First-principles data

zinc-blende hafnium monocarbide (space group F-43m)
functional: DFT-r2SCAN
average electron effective mass: 0.48 mₑ

Al6Ag (space group R-3)
functional: PET-MAD-S 1.6 (machine-learned potential)
formation energy from the elements: 0.00 eV atom⁻¹

Sn2Ni3Te2 (space group R-3m)
functional: DFT-r2SCAN
formation energy from the elements: -0.04 eV atom⁻¹

SnGeSe4 (space group I-4)
functional: DFT-PBEsol
bulk modulus B0: 16 GPa

cubic zinc(II) selenide, at 1 GPa
functional: DFT-PBEsol
volume per atom: 22.1 Å^3/atom
experimental value: ZnSe (F-43m) at ambient pressure: volume 22.76 Å³/atom (diffraction)

Al2CuRh (space group P4/mmm)
functional: DFT-PBEsol
electrical resistivity at 300 K: 10.4 μΩ cm

magnesium cyanamide (MgCN2) (space group R-3m), +2.4% biaxial strain in the (0001) plane, other dimensions held
functional: DFT-r2SCAN
average electron effective mass: 0.94 mₑ

AgAuInSb (space group P3m1)
functional: DFT-PBEsol
electrical resistivity at 300 K: 12.8 μΩ cm

LuNi2 Laves phase (space group Fd-3m)
functional: DFT (LDA)
volume per atom: 13.5 Å^3/atom
experimental value: volume 14.81 Å³/atom (diffraction)

NaCl-type potassium iodide
functional: DFT-PBEsol
a-axis lattice constant: 7.015 Å
volumetric mass density: 3.194 g/cc
average nearest-neighbor distance ⟨dNN⟩: 3.508 Å
mean nearest-neighbour (NN) distance of potassium for a coordination number of 6: 3.508 Å
experimental value: a = 7.052 Å (NaCl structure, x-ray diffraction), density 3.1257 g/cm³

Mg3ZnSe4 (space group Cm)
functional: DFT-PBEsol
volume per atom: 25.2 Å^3/atom

fluorite-type lutetium dihydride (space group Fm-3m)
functional: DFT-PBEsol
near-Fermi-level density of states (DOS, window half-width ≈ 0.2 eV): 0.192 states/eV per atom
average band velocity magnitude at EF: 7.193 10⁵ m/s
VRH shear modulus G: 62.64 GPa
E_Hill: 155.0 GPa
elastic stiffness coefficient c11: 156.0 GPa
elastic stiffness coefficient c12: 69.64 GPa

ScAu2 (space group I4/mmm)
functional: WC
near-Fermi-level density of states (DOS, window half-width ≈ 0.2 eV): 0.350 states/eV per atom
average band velocity magnitude at EF: 5.802 10⁵ m/s

hcp zinc (space group P63/mmc), at 10 GPa
functional: DFT-r2SCAN
volume per atom: 12.9 Å^3/atom
experimental value: Zn (P63/mmc) at ambient pressure: volume 15.21 Å³/atom (diffraction)

PbSb2O6-type strontium metaantimonate
functional: PET-OMAD-S (machine-learned potential)
bulk modulus B0: 93 GPa

B2 RuZr (space group Pm-3m)
functional: DFT-PBEsol
elastic stiffness coefficient c44: 68.26 GPa
isotropic Poisson ratio (VRH): 0.313
longitudinal sound velocity vl (polycrystalline): 5.754 km s⁻¹
vt (polycrystal): 3.002 km s⁻¹
elastic-constant Debye temperature TD: 389.8 K